{"formula": "Pt2AgGa2", "sg": "P-3m1", "xc": "PET-OMat-S (machine-learned potential)", "wavenumber of the lowest-lying optical phonon at the Brillouin zone centre (negative if imaginary) [cm^-1]": 67.34}
{"formula": "6H hexagonal perovskite Ba₃SrTa₂O₉", "xc": "MACE-MPA-0 (machine-learned potential)", "formation energy from the elements [eV/atom]": -3.1}
{"formula": "tetragonal LuZrTi₄Co₆", "sg": "I4/mmm", "xc": "PET-OMat-S (machine-learned potential)", "bulk modulus B_0 [GPa]": 144}
{"formula": "monoclinic CdHg₂In₃Sb₃Te₃", "sg": "Cm", "xc": "DFT (PBEsol)", "remark": "without LO-TO splitting", "top zone-centre optical mode [cm^-1]": 180}
{"formula": "orthorhombic Rb₂Pd₃Se₄", "sg": "Fmmm", "xc": "HISS", "remark": "doubtful", "harmonic average of the effective mass of holes over crystal directions [mₑ]": 0.984}
{"formula": "HgSc4As4Se", "sg": "R3m", "case": "+3% uniaxial strain along [11-20]", "xc": "DFT (PBEsol)", "wavenumber of the lowest-lying optical phonon at the Brillouin zone centre (negative if imaginary) [cm^-1]": 11.38}
{"formula": "trigonal BaMg₂P₂O₈", "sg": "P3̄", "xc": "PET-MAD-S 1.6 (machine-learned potential)", "remark": "without LO-TO splitting", "top zone-centre optical mode [cm^-1]": 1167}
{"formula": "MnFeAl", "sg": "P4/nmm", "xc": "PET-OMat-S (machine-learned potential)", "bulk modulus B_0 [GPa]": 165}
{"formula": "tetragonal ScZrZn₂", "sg": "P4/mmm", "xc": "hybrid DFT (HSE06)", "C13 [GPa]": 74.95, "C33 [GPa]": 128.0, "C44 [GPa]": 81.63, "VRH Poisson's ratio": 0.272, "polycrystalline P-wave velocity [km/s]": 5.181, "S-wave velocity of the polycrystalline material [km/s]": 2.898}
{"formula": "monoclinic SiSe₂F₅", "sg": "C2/m", "xc": "r2SCAN+D3(BJ)", "density of states N(E) averaged over approximately E_F ± 0.4 eV [states/eV per atom]": 0.124}
{"formula": "trigonal ZrWS₂Te₂", "sg": "P3m1", "case": "in the unit cell of TiWS₂Te₂", "xc": "HSE12", "calculated bandgap [eV]": 0.0}
{"formula": "rock-salt zirconium nitride", "sg": "Fm3̄m", "xc": "HSEsol", "density of states N(E) averaged over approximately E_F ± 0.2 eV [states/eV per atom]": 0.273, "mean carrier speed at the Fermi energy [10⁵ m/s]": 12.24}
{"formula": "rhombohedral CrGeS₂", "sg": "R3̄m", "case": "in the unit cell of CrSnS₂", "xc": "hybrid DFT (HSE06)", "density of states N(E) averaged over approximately E_F ± 0.2 eV [states/eV per atom]": 0.254, "spin polarization around the Fermi energy [%]": 42.60, "largest atomic spin magnetic moment [μ_B]": 2.968}
{"formula": "IrAl4", "sg": "R-3m", "xc": "DFT (PBEsol)", "cell volume per atom [Å³/atom]": 15}
{"formula": "orthorhombic ordered Cs₀.₂Rb₀.₈Cl", "sg": "Immm", "xc": "HSE12s", "Debye temperature from elastic constants [K]": 163.5}
{"formula": "zinc-blende cadmium sulfide", "sg": "F4̄3m", "xc": "PET-OMAD-S+D3(BJ) (machine-learned potential)", "cell volume per atom [Å³/atom]": 24, "experimental value": "volume = 24.81 Å³/atom (diffraction)"}
{"formula": "monoclinic scandium aluminate (ScAlO₃)", "sg": "P2₁/m", "xc": "DFT (LDA)", "electron effective mass [mₑ]": 2.11}
{"formula": "orthorhombic Ag₂AsS₃", "sg": "Imm2", "case": "(100)-plane biaxial strain: -1.5%", "xc": "hybrid DFT (HSE06)", "remark": "doubtful: it relaxed to a cell whose proportions differ from the given one's by over 8%", "density of states N(E) averaged over approximately E_F ± 0.2 eV [states/eV per atom]": 0.081, "E_strained − E_unstrained [meV per atom]": 2.820, "mean in-plane normal stress in the tension-positive convention [GPa]": -1.264}
{"formula": "Sc6Al2CN", "sg": "Fm-3m", "xc": "hybrid DFT (HSE06)", "calculated bandgap [eV]": 0.0}
{"formula": "monoclinic AgCNS", "sg": "C2/c", "xc": "DFT (PBEsol)", "calculated bandgap [eV]": 2.2, "experimental value": "AgCNS (C2/c): band gap = 3.4 eV (powder, nanostructure, diffuse reflectance)"}
{"formula": "triclinic Cu₂HgBrCl₂I", "sg": "P1", "xc": "PET-OMAD-S (machine-learned potential)", "cell volume per atom [Å³/atom]": 26}
{"formula": "rhombohedral ordered In₀.₂Al₀.₈As₀.₂Sb₀.₈", "sg": "R3m", "xc": "HSE03", "calculated bandgap [eV]": 0.4}
{"formula": "trigonal Ti₂TaW₂N₅", "sg": "P3m1", "xc": "OFR2", "cell volume per atom [Å³/atom]": 10}
{"formula": "orthorhombic ordered Sn₀.₂₅Ge₀.₅Si₀.₂₅", "sg": "Pmm2", "xc": "hybrid DFT (HSE06)", "frequency of the highest optical mode at Γ in the computed cell [cm^-1]": 375.3}
{"formula": "monoclinic Cd₂Sn₃O₈", "sg": "C2/m", "xc": "r2SCAN+D3(BJ)", "mean high-frequency relative permittivity": 3.968, "orientationally averaged refractive index in the long-wavelength limit": 1.992}
{"formula": "defect chalcopyrite cadmium thioaluminate", "sg": "I4̄", "xc": "DFT (LDA)", "calculated smallest valence-to-conduction band gap at the same k-point [eV]": 2.862, "experimental value": "band gap = 3.94 eV (single crystal, 85 K, transmittance and reflectance)"}
{"formula": "trigonal Pb₂SrS₃", "sg": "P3̄m1", "xc": "TASK", "calculated bandgap [eV]": 2.3}
{"formula": "cubic LiHfIrSi", "sg": "F4̄3m", "xc": "DFT (PBEsol)", "cell volume per atom [Å³/atom]": 14}
{"formula": "trigonal cesium aluminum molybdate (CsAlMo₂O₈)", "sg": "P3̄m1", "xc": "HSE06+BSE", "ground-state direct-exciton binding energy [eV]": 2.456, "energy of the first bright exciton [eV]": 3.745, "refractive index n at 589 nm with electron-hole interaction": 1.789}
{"formula": "Ga2Te5", "sg": "I4/m", "xc": "DFT (LDA)", "wavenumber of the lowest-lying optical phonon at the Brillouin zone centre (negative if imaginary) [cm^-1]": 61.31}
{"formula": "Mg2Zn3STe4", "sg": "R3m", "case": "+1% biaxial strain in the (11-20) plane", "xc": "DFT (PBEsol)", "remark": "doubtful", "static dielectric constant": 10}
{"formula": "rhombohedral cupric oxide (CuO)", "sg": "R3m", "xc": "DFT (PBEsol)", "remark": "without LO-TO splitting", "top zone-centre optical mode [cm^-1]": 446, "experimental value": "CuO (monoclinic tenorite, C2/c): highest zone-centre phonon = 633.5 cm⁻¹ (powder, in situ Raman)"}